Simulation summary

| Formula | Symmetry | System | experiment | Functional | Remark | Result |
|---|---|---|---|---|---|---|
| Cs3Rb3Bi2 | P3m1 | - | - | DFT-HSE06 | - | lattice parameter a 6.555 angstrom; cell parameter along the c axis 11.96 angstrom; volumetric mass density 4.003 g/cm^3; mean nearest-neighbour distance 3.872 angstrom; smallest first-neighbour distance of cesium 3.944 angstrom; longest Cs–X distance (X = first-shell neighbor) 4.312 angstrom |
| Zr4RuAlC2 | P-6m2 | under 4 GPa | - | DFT-r2SCAN | - | density of electronic states g(E) within roughly 0.2 eV on either side of the Fermi level 0.594 states/eV per atom |
| PbHgSe2 | P4/mmm | - | - | optB88-vdW | - | density of electronic states g(E) within roughly 0.2 eV on either side of the Fermi level 0.292 states/eV per atom |
| PVO4 | Cmcm | - | volume 10.65 Å³/atom (diffraction) | DFT-r2SCAN | - | V/N 10.1 A^3/atom |
| C7H8N4S | P21 | under 2 GPa | - | r2SCAN+D3(BJ) | doubtful: the cell isn't fully relaxed | calculated energy band gap 2.53 eV |
| Y3SnN | Pm-3m | - | - | DFT-r2SCAN | doubtful: two programs disagree under PBEsol | density of electronic states g(E) within roughly 0.2 eV on either side of the Fermi level 0.546 states/eV per atom |
| Mn2Pd3Ni | C2/m | uniaxially strained by -1.6% along [010] | - | optPBE-vdW | - | density of electronic states g(E) within roughly 0.2 eV on either side of the Fermi level 0.666 states/eV per atom; degree of spin polarisation around EF -33.22 %; largest single-site spin moment (m_max) 3.813 μ_B |
| KNiO6I | P312 | [0001] axis strained by +2.4%, remaining dimensions unchanged | - | DFT-HSE06 | - | calculated minimum direct band gap 3.256 eV; median of the energy distribution of optical transitions 6.403 eV; total energy per atom referenced to zero strain 1.423 meV/atom; uniaxial stress σ (positive in tension) 1.361 GPa |
| In5Ga2SbN8 | P3m1 | - | - | DFT-HSE06 | - | calculated energy band gap 0.00 eV |
| BaPbTa2O6 | P4/mmm | - | - | DFT-HSE06 | doubtful: it includes the strain energy of another functional's geometry | enthalpy of formation -2.50 eV per atom |
| TiCu2Al | P63/mmc | - | - | revTPSS | - | calculated energy band gap 0.00 eV |
| Nb6V | R-3 | - | - | DFT-PBEsol | - | V/N 16.9 A^3/atom |